Calculated properties

| crystal | symmetry | case | theory | remark | result | observed |
|---|---|---|---|---|---|---|
| Ta3Mo5 | P4mm, no. 99 | - | HSEsol+SOC | - | near-Fermi-level density of states (DOS, window half-width ≈ 0.2 eV) 0.423 states/eV per atom | - |
| ordered In0.875Al0.125P | R3m, no. 160 | - | r2SCAN | - | softest optical mode frequency at q = 0 (negative if unstable) 29.14 cm^-1; average κL at 300 K 34.51 W/m·K; phonon thermal conductivity perpendicular to the c-axis at 300 K 38.24 W/m·K; lattice thermal conductivity κL along c at 300 K 27.05 W/m·K; directionally averaged lattice thermal conductivity at 300 K without isotope scattering 34.70 W/m·K | - |
| γ′-trinickel aluminide | - | +1.2% biaxial strain in the (110) plane | SevenNet-l3i5 (machine-learned potential) | - | total energy per atom referenced to zero strain 3.328 meV per atom; mean in-plane stress σ∥ (positive = tensile) 3.904 GPa | - |
| LaAgGa2Al | Imm2 | - | SevenNet-l3i5 (machine-learned potential) | - | softest optical mode frequency at q = 0 (negative if unstable) 42.77 cm^-1 | - |
| HgZnCd2Te4 | Pmm2, no. 25 | - | r²SCAN-L | doubtful: it includes the strain energy of another functional's geometry | formation energy from the elements -0.42 eV atom⁻¹ | - |
| AgSnGaF6 | P3, no. 143 | - | r2SCAN | - | volume per atom 13.7 Å^3/atom | - |
| Li2CdSiSeTe3 | Cm | - | HSE06 | doubtful | conduction-band effective mass 0.26 m₀ | - |
| WRu3Co2 | P-6m2, no. 187 | - | HSE06 | doubtful | formation energy from the elements 0.13 eV atom⁻¹ | - |
| cadmium sulfide | R3m, no. 160 | - | LDA | - | volume per atom 24.4 Å^3/atom | CdS (F-43m): volume 24.81 Å³/atom (diffraction) |
| YLaIrZn | F-43m, no. 216 | - | PBEsol | - | c44 25.71 GPa; orientationally averaged unscreened plasma frequency 4.668 eV; ρ0λ averaged over transport directions 13.34 10⁻¹⁶ Ω m²; Voigt-Reuss-Hill Poisson ratio ν_VRH 0.365; polycrystalline P-wave velocity 3.732 km s⁻¹; transverse elastic wave velocity in the polycrystal 1.722 km s⁻¹ | - |
| V2Pt3Zn | P4/mmm, no. 123 | +1.5% uniaxial strain along [001] | r2SCAN | - | near-Fermi-level density of states (DOS, window half-width ≈ 0.2 eV) 0.567 states/eV per atom; total energy per atom referenced to zero strain 2.571 meV per atom; σ (uniaxial, tension positive) 3.885 GPa | - |
| Au2ZnSiTe4 | I-42m, no. 121 | - | r2SCAN | without LO-TO splitting | top zone-centre optical mode 327 cm^-1 | - |
| Al3PAsSb | Cm, no. 8 | +6.75% shear strain between [010] and [001] | HSE06 | without LO-TO splitting | top zone-centre optical mode 423 cm^-1 | - |
| magnesium boron nitride | P4/mmm, no. 123 | - | PBEsol | - | softest optical mode frequency at q = 0 (negative if unstable) 144.9 cm^-1 | - |
| Pt2PdB | Imma | - | r2SCAN | - | volume per atom 13.5 Å^3/atom | - |
| Au3AsSe4 | I-42m, no. 121 | - | HSE06 | - | theoretical bandgap 0.00 eV | - |
| Nb7Cr | Cmmm, no. 65 | - | PBEsol | - | volume per atom 16.7 Å^3/atom | - |
| BaAu3Si | R3m, no. 160 | - | AM05 | - | theoretical bandgap 0.00 eV | - |
| YCuMnGe2 | I-4m2, no. 119 | +1.5% uniaxial strain along [110] | MACE-MPA-0 (machine-learned potential) | - | volume per atom 17.6 Å^3/atom | - |
| Ga5N2P3 | R3m, no. 160 | - | mTASK | - | theoretical bandgap 0.00 eV | - |
| Cs2MgI4 | I4/mmm, no. 139 | - | PET-MAD-S 1.6 (machine-learned potential) | - | c44 6.26 GPa; Voigt-Reuss-Hill Poisson ratio ν_VRH 0.240; polycrystalline P-wave velocity 2.400 km s⁻¹; transverse elastic wave velocity in the polycrystal 1.404 km s⁻¹; elastic-constant Debye temperature TD 128.7 K | - |
| Zr2AuP | Amm2, no. 38 | - | PBEsol | - | formation energy from the elements -0.93 eV atom⁻¹ | - |
| TiPdIn | P63/mmc, no. 194 | - | PBEsol | - | formation energy from the elements -0.49 eV atom⁻¹ | - |
| Pb3Zn3Se5Te | P3m1 | - | B3PW91 | - | volume per atom 31.5 Å^3/atom | - |
| ZrSn2Te6 | R-3, no. 148 | - | rVV10 | doubtful: it relaxed to a cell whose proportions differ from the given one's by over 8% | softest optical mode frequency at q = 0 (negative if unstable) 41.10 cm^-1 | - |
| ordered Mg0.5Cd0.5Se | P-4m2, no. 115 | - | r2SCAN | - | volume per atom 27.5 Å^3/atom | - |
| K2AgSbO4 | I-4 | +1% biaxial strain in the (001) plane | PBEsol | without LO-TO splitting | top zone-centre optical mode 658 cm^-1 | - |
| Mg2BeHgTe4 | P-42m, no. 111 | - | r²SCAN+D3(BJ) | - | formation energy from the elements -0.63 eV atom⁻¹ | - |
| D03 trimanganese silicide | - | -2.4% uniaxial strain along [001] | HSE06 | - | magnetic moment 0.75 μB per atom | - |
| RbScGeBr3Cl3 | P1 | - | PBEsol | without LO-TO splitting | top zone-centre optical mode 297 cm^-1 | - |
| CdZnSeTe | P3m1, no. 156 | -1.5% biaxial strain in the (0001) plane | PET-MAD-S 1.6 (machine-learned potential) | - | volume per atom 28.1 Å^3/atom | - |
| Na2LiRhCl6 | R3, no. 146 | +1.6% uniaxial strain along [0001] | r2SCAN | - | lattice parameter along the a axis 6.424 Å; lattice parameter c 20.07 Å; density 2.560 g/cc; mean nearest-neighbor separation 2.461 Å; minimum first-shell distance around Cl 2.367 Å; distance from chlorine to the furthest atom in its first coordination sphere 2.854 Å | - |